First-principles data

* rhombohedral LaCuGa2 [R-3m, #166], in the unit cell of LaAuGa2: GGA-PBEsol (remark: without LO-TO splitting) ω_max(Γ) 164 cm⁻¹
* epsilon-iron: vdW-DF2 atomic volume 10.8 A^3/atom; vs experiment: Fe (Im-3m): volume 11.77 Å³/atom (300 K, diffraction)
* tetragonal MnFe2Ni [I4/mmm, #139], (001) biaxial strain, ε = -1%: r2SCAN-L density of states N(E) averaged over approximately EF ± 0.2 eV 0.858 states/eV per atom, average vF 3.093 10⁵ m/s, spin polarization P close to the Fermi level -0.06 %, max. atomic spin moment ms 2.049 Bohr magnetons
* rhombohedral Ba2AgO2F [R-3m, #166]: LDA+U (remark: without LO-TO splitting) ω_max(Γ) 567 cm⁻¹
* rhombohedral TaTe2H [R3m, #160]: MACE-MPA-0+D3(BJ) (machine-learned potential) enthalpy of formation -0.44 eV per atom
* tetragonal MgZn2WN4 [I-42m, #121]: GGA-PBEsol Voigt–Reuss–Hill shear modulus 62.72 GPa, isotropic Young's modulus in the Voigt–Reuss–Hill (VRH) scheme 165.1 GPa, C11 214.7 GPa, C12 120.6 GPa, C13 122.6 GPa
* VB2 [R-3m], -1.6% uniaxial strain along [0001]: SevenNet-0 (machine-learned potential) elastic strain energy 2.303 meV/atom, applied uniaxial stress (σ > 0 for tension) -5.436 GPa
* monoclinic LiPS [P2_1/m, #11]: SevenNet-0 (machine-learned potential) (remark: doubtful: it relaxed to a cell whose proportions differ from the given one's by over 8%) enthalpy of formation -0.68 eV per atom